First-principles data

formula & space group & method & volume [Å³ per atom] & measured \\
\hline
BiNi$_2$O$_6$Sb & #2 & r2SCAN+U+rVV10 & 11.5 & - \\
gamma-AlLiO$_2$ & - & r2SCAN+rVV10 & 10.3 & volume 10.52 Å³/atom (diffraction) \\
Zn2VN3 & Cmc21 & r²SCAN & 11.5 & - \\
Nd$_2$S$_5$Si & #14 & HSE06 & 22.5 & - \\
BeLiSb & #186 & r2SCAN+rVV10 & 16.8 & volume 16.78 Å³/atom (diffraction) \\
ScCo2Ge & Fm-3m & r²SCAN & 13.2 & - \\
IrMgSn & #62 & r²SCAN & 20.7 & - \\
wurtz-stannite Cu$_2$MgS$_4$Si & - & r2SCAN+rVV10 & 18.4 & volume 18.83 Å³/atom (293 K, diffraction) \\